First-principles data

With GGA-PBEsol, we obtain for LiBGeO4 (I-4) (+1.6% (001) biaxial strain) a length of lattice vector a of 4.585 angstrom, a c-axis length of 6.791 angstrom, a mass per unit volume of 3.592 g/cc, an average nearest-neighbor distance ⟨dNN⟩ of 1.597 angstrom, a min. B–1NN distance of 1.479 angstrom and a maximum first-shell bond length around boron of 1.479 angstrom. Experiment gives unstrained LiBGeO4 (I-4) a = 4.501, c = 6.898 Å.

Calculations on kotulskite (PdTe) (P63/mmc) (at 2 GPa) with GGA-PBEsol yield a length of lattice vector a of 4.136 angstrom, a c-axis length of 5.580 angstrom, a mass per unit volume of 9.402 g/cc, an average nearest-neighbor distance ⟨dNN⟩ of 2.766 angstrom, a min. Te–1NN distance of 2.766 angstrom and a maximum first-shell bond length around tellurium of 2.766 angstrom. Measurements on PdTe (NiAs type, P63/mmc) at ambient pressure find a = 4.13, c = 5.66 Å. Measurements on PdTe (kotulskite, nickeline type, P63/mmc) at ambient pressure find a density of 9.18 g/cm³.

With GGA-PBEsol, we obtain for NiAs-type titanium monosulphide a length of lattice vector a of 3.207 angstrom, a c-axis length of 6.415 angstrom, a mass per unit volume of 4.646 g/cc and an average nearest-neighbor distance ⟨dNN⟩ of 2.450 angstrom. As measured, it has a = 3.299, c = 6.38 Å (diffraction) and a density of 4.46 g/cm³ (hexagonal, theoretical density).

Calculations on AuCuSn2 (P-3m1) with GGA-PBEsol yield a length of lattice vector a of 4.229 angstrom, a c-axis length of 5.233 angstrom, a mass per unit volume of 10.20 g/cc and an average nearest-neighbor distance ⟨dNN⟩ of 2.667 angstrom. As measured, it has a = 4.26, c = 5.269 Å (single crystal, X-ray diffraction).

Calculations on antifluorite dimagnesium germanide with GGA-PBEsol yield a length of lattice vector a of 6.359 angstrom, a mass per unit volume of 3.131 g/cc and an average nearest-neighbor distance ⟨dNN⟩ of 2.754 angstrom. Experiment gives it a = 6.381 Å (CaF2 type, powder X-ray diffraction) and a density of 3.09 g/cm³ (cubic).

Calculations on zinc-blende CdS (F-43m) with GGA-PBEsol yield a length of lattice vector a of 5.833 angstrom, a mass per unit volume of 4.836 g/cc, an average nearest-neighbor distance ⟨dNN⟩ of 2.526 angstrom and a mean bond length at the S site for 4-fold coordination of 2.526 angstrom. In the lab, it shows a = 5.82 Å (zincblende, synthetic) and a density of 4.82 g/cm³ (cubic).

Calculations on CaZn2P2 (P-3m1) (-3% uniaxial strain along [0001]) with GGA-PBEsol yield a length of lattice vector a of 4.010 angstrom, a c-axis length of 6.530 angstrom, a mass per unit volume of 4.251 g/cc, an average nearest-neighbor distance ⟨dNN⟩ of 2.505 angstrom, a min. P–1NN distance of 2.415 angstrom and a maximum first-shell bond length around phosphorus of 2.464 angstrom. When unstrained CaZn2P2 (CaAl2Si2 type, P-3m1) is measured, a = 4.038, c = 6.836 Å (X-ray diffraction).

Calculations on alpha-ditantalum carbide (P-3m1) (under an applied pressure of 9 GPa) with GGA-PBEsol yield a length of lattice vector a of 3.065 angstrom, a c-axis length of 4.874 angstrom, a mass per unit volume of 15.66 g/cc, an average nearest-neighbor distance ⟨dNN⟩ of 2.162 angstrom, a min. C–1NN distance of 2.162 angstrom and a maximum first-shell bond length around carbon of 2.162 angstrom. In the lab, Ta2C (Mo2C type, P-3m1) at ambient pressure shows a density of 15.05 g/cm³ (x-ray). In the lab, Ta2C (α, hexagonal, P-3m1) at ambient pressure shows a = 3.091 Å.

Calculations on D022 VAl3 (I4/mmm) (-2.4% uniaxial strain along [110]) with GGA-PBEsol yield a length of lattice vector a of 3.696 angstrom, a c-axis length of 8.279 angstrom, a mass per unit volume of 3.873 g/cc, an average nearest-neighbor distance ⟨dNN⟩ of 2.580 angstrom, a min. V–1NN distance of 2.580 angstrom and a maximum first-shell bond length around vanadium of 2.775 angstrom. In the lab, unstrained VAl3 (D0_22, I4/mmm) shows a = 3.78, c = 8.33 Å.

Calculations on alpha-lanthanum carbide with GGA-PBEsol yield a length of lattice vector a of 3.892 angstrom, a c-axis length of 6.529 angstrom, a mass per unit volume of 5.472 g/cc, an average nearest-neighbor distance ⟨dNN⟩ of 1.735 angstrom, a min. La–1NN distance of 2.617 angstrom and a maximum first-shell bond length around lanthanum of 2.827 angstrom. In the lab, it shows a = 3.93, c = 6.56 Å (C11) and a density of 5.29 g/cm³ (tetragonal, 298 K).

With GGA-PBEsol, we obtain for hexagonal lanthanum sesquioxide (under an applied pressure of 7.5 GPa) a length of lattice vector a of 3.869 angstrom, a c-axis length of 5.802 angstrom, a mass per unit volume of 7.192 g/cc, an average nearest-neighbor distance ⟨dNN⟩ of 2.385 angstrom, a min. La–1NN distance of 2.323 angstrom and a maximum first-shell bond length around lanthanum of 2.634 angstrom. In experiments on La2O3 (P-3m1) at ambient pressure, the density is 6.51 g/cm³ (approximate). In experiments on La2O3 (hexagonal, P-3m1) at ambient pressure, a = 3.937, c = 6.13 Å.

With GGA-PBEsol, we obtain for AlCu (R-3m) a length of lattice vector a of 2.748 angstrom, a c-axis length of 12.22 angstrom, a mass per unit volume of 5.643 g/cc and an average nearest-neighbor distance ⟨dNN⟩ of 2.582 angstrom. Experiment gives AlCu (η, C2/m) a density of 5.31 g/cm³.

With GGA-PBEsol, we obtain for RuO2 (P42/mnm) (+1.5% biaxial strain in the (001) plane) a length of lattice vector a of 4.533 angstrom, a c-axis length of 3.056 angstrom, a mass per unit volume of 7.037 g/cc, an average nearest-neighbor distance ⟨dNN⟩ of 1.952 angstrom, a min. O–1NN distance of 1.952 angstrom and a maximum first-shell bond length around oxygen of 1.976 angstrom. In experiments on unstrained RuO2 (tetragonal, P42/mnm), a = 4.51, c = 3.11 Å and the density is 6970 kg/m³, or 6.97 g/cm³ (298 K).

With GGA-PBEsol, we obtain for CaCd (R-3m) a length of lattice vector a of 5.333 angstrom, a c-axis length of 6.528 angstrom, a mass per unit volume of 4.726 g/cc, an average nearest-neighbor distance ⟨dNN⟩ of 3.264 angstrom and a mean bond length at the Cd site for 8-fold coordination of 3.265 angstrom.

With GGA-PBEsol, we obtain for rock-salt BaSe (Fm-3m) a length of lattice vector a of 6.565 angstrom, a mass per unit volume of 5.077 g/cc, an average nearest-neighbor distance ⟨dNN⟩ of 3.283 angstrom, a min. Se–1NN distance of 3.283 angstrom and a maximum first-shell bond length around selenium of 3.283 angstrom. Measurements on it find a = 6.633 Å (cubic) and a density of 5.02 g/cm³ (B1).

Calculations on OsAl2 (I4/mmm) (-1% biaxial strain in the (110) plane) with GGA-PBEsol yield a length of lattice vector a of 3.148 angstrom, a c-axis length of 8.205 angstrom, a mass per unit volume of 9.975 g/cc, an average nearest-neighbor distance ⟨dNN⟩ of 2.579 angstrom, a min. Os–1NN distance of 2.579 angstrom and a maximum first-shell bond length around osmium of 3.148 angstrom. Experiment gives unstrained OsAl2 (MoSi2 type, I4/mmm) a = 3.162, c = 8.302 Å.

With GGA-PBEsol, we obtain for TiMoC (I4_1md) a length of lattice vector a of 4.219 angstrom, a c-axis length of 8.507 angstrom, a mass per unit volume of 6.836 g/cc and an average nearest-neighbor distance ⟨dNN⟩ of 2.032 angstrom.

With GGA-PBEsol, we obtain for AlBP2 (P3m1) (uniaxially strained by -1.5% along [1-100]) a length of lattice vector a of 3.450 angstrom, a c-axis length of 5.998 angstrom, a mass per unit volume of 2.654 g/cc, an average nearest-neighbor distance ⟨dNN⟩ of 2.070 angstrom, a min. B–1NN distance of 1.976 angstrom and a maximum first-shell bond length around boron of 2.101 angstrom.

Calculations on disodium molybdate (Fd-3m) with GGA-PBEsol yield a length of lattice vector a of 9.090 angstrom, a mass per unit volume of 3.643 g/cc and an average nearest-neighbor distance ⟨dNN⟩ of 1.951 angstrom. In experiments on it, a = 9.108 Å (298 K) and the density is 3.6 g/cm³ (cubic, H1_1 type).

With GGA-PBEsol, we obtain for body-centered cubic elemental tantalum (under an applied pressure of 12 GPa) a length of lattice vector a of 3.225 angstrom, a mass per unit volume of 17.91 g/cc, an average nearest-neighbor distance ⟨dNN⟩ of 2.793 angstrom, a min. Ta–1NN distance of 2.793 angstrom, a maximum first-shell bond length around tantalum of 2.793 angstrom and a relative change in volume ΔV/V0 of -5.184 %. As measured, Ta (bcc, Im-3m) at ambient pressure has a = 3.31 Å and a density of 16.65 g/cm³.

With GGA-PBEsol, we obtain for L1₁-ordered PtCu (under an applied pressure of 15 GPa) a length of lattice vector a of 2.657 angstrom, a c-axis length of 12.43 angstrom, a mass per unit volume of 16.95 g/cc, an average nearest-neighbor distance ⟨dNN⟩ of 2.577 angstrom, a min. Pt–1NN distance of 2.577 angstrom and a maximum first-shell bond length around platinum of 2.657 angstrom. When PtCu (L1_1 (rhombohedral, ordered), R-3m) at ambient pressure is measured, a = 2.7, c = 12.9 Å. When PtCu (hongshiite, R-3m) at ambient pressure is measured, the density is 15.75 g/cm³.

With r²SCAN, we obtain for zinc-blende SnGe a length of lattice vector a of 6.128 angstrom, a mass per unit volume of 5.523 g/cc, an average nearest-neighbor distance ⟨dNN⟩ of 2.653 angstrom, a min. Sn–1NN distance of 2.653 angstrom and a maximum first-shell bond length around tin of 2.653 angstrom.

With GGA-PBEsol, we obtain for alpha-AlF3 (R-3c) (+1.5% biaxial strain in the (0001) plane) a length of lattice vector a of 5.020 angstrom, a c-axis length of 12.45 angstrom, a mass per unit volume of 3.079 g/cc, an average nearest-neighbor distance ⟨dNN⟩ of 1.809 angstrom, a min. Al–1NN distance of 1.809 angstrom and a maximum first-shell bond length around aluminum of 1.809 angstrom. Measurements on unstrained AlF3 (hexagonal, R-3c) find a = 4.92 Å. Measurements on unstrained AlF3 (trigonal, R-3c) find a density of 3.1 g/cm³.

With GGA-PBEsol, we obtain for full-Heusler LiIrGa2 (under an applied pressure of 12 GPa) a length of lattice vector a of 5.873 angstrom, a mass per unit volume of 11.10 g/cc, an average nearest-neighbor distance ⟨dNN⟩ of 2.543 angstrom, a min. Ga–1NN distance of 2.543 angstrom, a maximum first-shell bond length around gallium of 2.543 angstrom and a relative change in volume ΔV/V0 of -6.951 %. In the lab, LiIrGa2 (Fm-3m) at ambient pressure shows a = 6.032 Å (295 K, powder X-ray diffraction).